K3Mn2P2F in P4/nmm; DFT (r2SCAN); computed VBM–CBM gap 1.46 eV
tetragonal lead tin fluoride; hybrid DFT (HSE06); computed VBM–CBM gap 4.30 eV; vs experiment: PbSnF4 (fluorite, Fm-3m): band gap = 3.5 eV (quenched to room temperature)
CaPbLu2O5 in Cmcm; hybrid DFT (HSE06); computed VBM–CBM gap 3.95 eV
FeSeS in Pmn2_1; hybrid DFT (HSE06); computed VBM–CBM gap 1.87 eV
Lu4Ni3O9 in C2/m; DFT (r2SCAN); computed VBM–CBM gap 2.10 eV
ScPdSi in Pnma; DFT (r2SCAN); computed VBM–CBM gap 0.00 eV; vs experiment: band gap = 0 eV (a metal, no gap)
KBiP2O7 in P1; DD-r2SCANH with spin-orbit coupling; computed VBM–CBM gap 6.82 eV
Sr2MgUO6 in I4/m; hybrid DFT (HSE06); computed VBM–CBM gap 4.04 eV